- tetragonal beryllium antimonide (BeSb₂) in P4₁2₁2, (1 1 2) surface: DFT (r2SCAN) surface energy 0.64 J/m²
- orthorhombic MnGe₇O₁₆ in Immm, temperature: 300: Boltzmann equation in r2SCAN mean width of the phonons, as a share of their frequency, at 300 K by the Boltzmann equation in r2SCAN 0.83 %
- rhombohedral Ti-Cu-Zn-In compound Ti₃Cu₅ZnIn in R3m: DFT (r2SCAN) volume 14.1 Å³ per atom
- tetragonal trimagnesium dibismuthide in P4₂/nmc: DFT (r2SCAN) lattice thermal conductivity along a at 300 K by the Boltzmann equation in r2SCAN 3.11 W/(m K), lattice thermal conductivity along b at 300 K by the Boltzmann equation in r2SCAN 3.11 W/(m K), lattice thermal conductivity along c at 300 K by the Boltzmann equation in r2SCAN 1.10 W/(m K), free path beyond which half of the heat is carried at 300 K by the Boltzmann equation in r2SCAN 20.4 nm, mean lattice thermal conductivity with one isotope of each element at 300 K by the Boltzmann equation in r2SCAN 2.47 W/(m K), share of the heat-carrying phonons' scattering that is by four-phonon collisions at 300 K by the Boltzmann equation in r2SCAN 17.1 % [measured: Mg3Bi2 (P-3m1): thermal conductivity = 1.59 W/(m K) (in the basal plane, 295 K, less the electrons' part, PPMS thermal transport), thermal conductivity = 2.36 W/(m K) (in the basal plane, 300 K, less the electrons' part, PPMS thermal transport)]
- rhombohedral cobalt copper silicide (CoCuSi₄) in R-3m, spin-orbit: if heavy: linear response in r2SCAN electron-phonon coupling λ 0.45
- rhombohedral NaTa₃Ir₃CuSnGeSb₂ in R3m: DFT (r2SCAN) energy of formation -0.52 eV per atom
- triclinic GeSiB₂As₄O₁₃ in P1: hybrid DFT (HSE06) volume 18.3 Å³ per atom
- monoclinic bismuth zinc titanate in Pc: DFT (r2SCAN) bulk modulus 61 GPa
- Fe3Pt in Pm-3n: DFT (r2SCAN) density 11.40 g/cm³, energy above competing phases -3 meV/atom, cohesive energy 5.12 eV/atom, states at Fermi level 0.51 per eV per atom
- BaReOs3Si4 in P21/m: DFT (r2SCAN) volume 16.5 Å³ per atom
- orthorhombic calcium cadmium arsenide (Ca₂CdAs₂) in Pnma: hybrid DFT (HSE06) volume 25.8 Å³ per atom [measured: Ca2CdAs2 (Cmc21): volume = 25.44 Å³/atom (296 K, diffraction)]
- hexagonal Y-Zn-Sn compound YZnSn in P6₃/mmc: DFT-PBEsol energy of formation -0.65 eV per atom